DFT results

We ran PBEsol on half-Heusler TbPtSb and found that its length of lattice vector a is 6.542 Å, its density is 11.29 g/cm3 and its nearest-neighbor distance averaged over all atoms is 2.833 Å.
When La<sub>4</sub>PdAg<sub>3</sub> (Pmm2) ((001) in-plane biaxial strain of -1.5%) is calculated with HSE06, the density of electronic states g(E) within roughly 0.2 eV on either side of the Fermi level is 0.751 states/eV per atom, the strain energy is 1.946 meV per atom and the mean in-plane stress σ<sub>∥</sub> (positive = tensile) is -0.668 GPa.
When ilmenite-type zinc metasilicate is calculated with PBEsol, the electron band mass is 0.34 mₑ.
We ran MS-B86bl on InZrN<sub>2</sub> (P4/mmm) and found that its calculated band gap is 0.00 eV.
We ran rVV10 on Co<sub>4</sub>Pt<sub>3</sub>Ni<sub>3</sub> (P3m1) and found that its magnetic moment per atom is 0.98 μB/atom.
When GeSb<sub>6</sub>S<sub>10</sub> (R-3m) (P = 0.5 GPa) is calculated with HSE06, the calculated band gap is 0.73 eV.
When ZnPb<sub>2</sub>S<sub>2</sub>Se (C2) is calculated with PBEsol, the arithmetic mean of the Voigt and Reuss shear moduli is 23.81 GPa, the E<sub>Hill</sub> is 61.85 GPa, the polycrystalline Poisson's ratio ν (Hill average) is 0.299, the polycrystalline longitudinal sound velocity is 3.421 km s⁻¹ and the polycrystalline transverse sound velocity is 1.833 km s⁻¹.
When Cu<sub>3</sub>AsSe<sub>4</sub> (P-43m) (uniaxial strain ε = -2% along [001]) is calculated with PBEsol, the atomic volume is 21.1 Å³ per atom.
We ran BEEF-vdW on Hg<sub>7</sub>Se<sub>6</sub>Te (R3m) (P = 1.5 GPa) and found that its atomic volume is 31.6 Å³ per atom.
We ran HSE06+D3 on C<sub>5</sub>H<sub>8</sub>Se<sub>3</sub> (C2/c) and found that its calculated band gap is 2.68 eV.
We ran LDA on ordered Ag<sub>2</sub>FeSnSe<sub>3.5</sub>S<sub>0.5</sub> (Pm) and found that its magnetic moment per atom is 0.00 μB/atom.
When ordered Hg<sub>0.5</sub>Zn<sub>0.5</sub>S<sub>0.75</sub>Te<sub>0.25</sub> (P4mm) is calculated with PBEsol, the atomic volume is 21.3 Å³ per atom.
When Ba2FeTaO6 (P4/mmm) is calculated with r2SCAN (remark: not the ground state), the formation enthalpy is -2.92 eV atom⁻¹.
When Nb<sub>2</sub>WReS<sub>8</sub> (Pmm2) is calculated with PBEsol, the density of electronic states g(E) within roughly 0.4 eV on either side of the Fermi level is 0.461 states/eV per atom.
We ran PBEsol on Ag<sub>2</sub>CdSiSeTe<sub>3</sub> (Cm) (50% unlike-species pairs, P1 ordering) and found that its atomic volume is 29.1 Å³ per atom.
When ordered AlSe<sub>0.5</sub>S<sub>0.5</sub> (Cm) is calculated with PET-OMat-S+D3(BJ) (machine-learned potential), the atomic volume is 23.4 Å³ per atom.
When CaLa<sub>2</sub>CoBi (Imma) ((001) in-plane biaxial strain of +0.5%) is calculated with SevenNet-l3i5 (machine-learned potential), the strain energy is 0.249 meV per atom and the mean in-plane stress σ<sub>∥</sub> (positive = tensile) is 0.248 GPa.
When LaNi<sub>3</sub>PtAl<sub>6</sub> (Amm2) is calculated with r2SCAN, the density of electronic states g(E) within roughly 0.4 eV on either side of the Fermi level is 0.408 states/eV per atom.
We ran r2SCAN on AgC<sub>2</sub>N<sub>3</sub> (silver dicyanamide) (Pnma) (+2.4% biaxial strain parallel to (100), zero out-of-plane strain) and found that its nearest-neighbor distance averaged over all atoms is 1.338 Å, its minimum distance from N to its nearest neighbors is 1.171 Å and its d<sub>max</sub> from N to its first coordination shell is 1.287 Å.
We ran MACE-MPA-0 (machine-learned potential) on IrCoGe<sub>2</sub>Si<sub>2</sub> (R-3m) (remark: without LO-TO splitting) and found that its maximum zone-center phonon frequency (no LO-TO splitting) is 294 cm^-1.
We ran r2SCAN on InNaO (Pmmm) (at 2.5 GPa) and found that its atomic volume is 15.7 Å³ per atom.
We ran LDA on Au2In2Sb (P-3m1) (remark: doubtful) and found that its density of electronic states g(E) within roughly 0.2 eV on either side of the Fermi level is 0.384 states/eV per atom.
When Ta<sub>2</sub>Mo<sub>5</sub>Co (Pmmm) is calculated with r2SCAN, the magnetic moment per atom is 0.21 μB/atom.
When YAl<sub>3</sub>B<sub>4</sub>O<sub>12</sub> (R32) (P = 16 GPa) is calculated with DD-r2SCANH, the calculated band gap is 9.30 eV. In the lab, YAl3B4O12 (R32) at ambient pressure shows an optical gap of 7.5 eV (ultraviolet transmission cutoff).